Simulation summary

| compound | symmetry | system | experiment | functional | remark | result |
|---|---|---|---|---|---|---|
| Ba2In2P2O | #139 | - | - | r2SCAN-L | - | volume 25.5 Å³ per atom |
| Ni12SnSi3 | P4/mmm | - | - | SevenNet-0 (machine-learned potential) | - | Hill-averaged shear modulus GH 57.62 GPa; Young's modulus (Voigt–Reuss–Hill average) 156.9 GPa; stiffness matrix element C11 250.8 GPa; stiffness matrix element C12 164.0 GPa; stiffness matrix element C13 158.3 GPa; stiffness matrix element C33 243.6 GPa |
| YCuAlGa | Cmc21 | - | - | AM05 | doubtful: it includes the strain energy of another functional's geometry | formation energy per atom -0.50 eV per atom |
| AuInF5 | #85 | - | - | HSE06+D3(BJ) | doubtful: differences from other cells or methods may come from unequal k-meshes, smearings or other settings | mean density of states in a window of roughly ±0.4 eV centred on EF 0.084 states/eV per atom |
| NaC9H7O7 | P-1 | -1% uniaxial strain along [001] | - | PBEsol | - | min. optical phonon freq. at Γ (imag. as negative) 54.81 cm^-1; ε∞ (isotropic average) 2.695; mean long-wavelength refractive index 1.642 |
| Co2Ag2Ru | #107 | - | - | HSE03 | - | computed band gap 0.00 eV |
| LaAgF4 | #123 | - | - | PBEsol | - | B0 75 GPa |
| CoNi4Al5 | #156 | under 8 GPa pressure | - | PBEsol | - | magnetic moment per atom 0.10 μB/atom |
| LaPd2Al2 | P4/nmm | - | - | PBEsol | - | formation energy per atom -0.85 eV per atom |
| CH4N2Se | #62 | - | - | rVV10 | - | computed minimum vertical band gap 2.758 eV |
| VPd5 | #65 | biaxially strained by -2.4% in the (100) plane | - | r2SCAN | doubtful: the average over energy may be far from the value at the Fermi level itself, and can even change the other way | mean density of states in a window of roughly ±0.2 eV centred on EF 0.978 states/eV per atom |
| KNCO | #160 | - | - | GW (G0W0@PBE) | - | computed band gap 7.50 eV |
| Ta4Mo3Ir | #47 | - | - | HSE06 | - | mean density of states in a window of roughly ±0.2 eV centred on EF 0.431 states/eV per atom; Hill-averaged shear modulus GH 106.7 GPa; Young's modulus (Voigt–Reuss–Hill average) 281.8 GPa; polycrystalline Poisson's ratio ν (Hill average) 0.320; longitudinal wave velocity of the polycrystalline aggregate 5.143 km s⁻¹; aggregate shear-wave velocity VS 2.645 km s⁻¹ |
| Sc2InS | #166 | - | - | MACE-MPA-0 (machine-learned potential) | - | min. optical phonon freq. at Γ (imag. as negative) 104.8 cm^-1 |
| V3WFe2 | P4/mmm | on the lattice of Ta3WFe2 | - | PBEsol+DMFT | - | computed band gap 0.00 eV |
| Au3Cu2 | #166 | - | - | HISS | - | computed band gap 0.00 eV |
| Ca4AgAu2Bi | #166 | - | - | PBEsol | - | mean density of states in a window of roughly ±0.2 eV centred on EF 0.516 states/eV per atom |
| MnCo2Pd | #156 | - | - | PBEsol | - | volume 12.3 Å³ per atom |
| Sb3As5O14 | #2 | - | - | PBEsol | - | reciprocal of the direction-averaged inverse hole effective mass 1.759 mₑ |
| La2Y2In2O | #139 | - | - | HSE06 | - | computed band gap 0.00 eV |
| C8H5ClN4 | #2 | under 4.5 GPa pressure | - | rVV10 | - | min. optical phonon freq. at Γ (imag. as negative) 41.98 cm^-1 |
| Sc2C | #164 | biaxially strained by -0.75% in the (0001) plane | - | LDA | - | mean density of states in a window of roughly ±0.2 eV centred on EF 0.901 states/eV per atom; ⟨vF⟩ 2.138 10⁵ m/s; mean in-plane stress (negative in compression) -1.987 GPa |
| TaNb2VN4 | #25 | - | - | r2SCAN | without LO-TO splitting | top zone-centre optical mode 660 cm^-1 |
| C2H12B2N2 | #14 | - | - | HSE06 | - | computed minimum vertical band gap 7.776 eV; reciprocal of the direction-averaged inverse hole effective mass 1.917 mₑ |
| CoCu3Al | #107 | - | - | PBEsol | - | unit-cell parameter a 2.921 Å; unit-cell parameter c 13.68 Å; crystal density 7.870 g/cm3; mean nearest-neighbour (NN) spacing 2.462 Å |
| post-perovskite MgGeO3 | Cmcm | - | MgGeO3 (C2/c): volume 10.88 Å³/atom (293 K, diffraction) | PBEsol | - | volume 9.2 Å³ per atom |
| TiPd3Au2 | #65 | - | - | PBEsol | - | mean density of states in a window of roughly ±0.2 eV centred on EF 0.478 states/eV per atom; Hill-averaged shear modulus GH 72.36 GPa; Young's modulus (Voigt–Reuss–Hill average) 193.0 GPa; polycrystalline Poisson's ratio ν (Hill average) 0.334; longitudinal wave velocity of the polycrystalline aggregate 4.589 km s⁻¹; aggregate shear-wave velocity VS 2.294 km s⁻¹ |
| Nb2MoSe4Te2 | #156 | [1-100] axis strained uniaxially by -1.5% | - | r2SCAN+rVV10 | - | volume 23.9 Å³ per atom |
| Sn2NbSe2Te4 | #156 | - | - | r2SCAN+D3(BJ) | - | formation energy per atom -0.32 eV per atom |
| HgI | #186 | under 0.5 GPa pressure | - | M06-SX | doubtful | mean density of states in a window of roughly ±0.2 eV centred on EF 0.432 states/eV per atom; ⟨vF⟩ 6.660 10⁵ m/s |
| Cu5GaAl4 | P4/mmm | - | - | SOGGA | - | volume 13.0 Å³ per atom |
| PdCo3Ni4Ge4 | P3m1 | - | - | MACE-MPA-0 (machine-learned potential) | - | B0 115 GPa |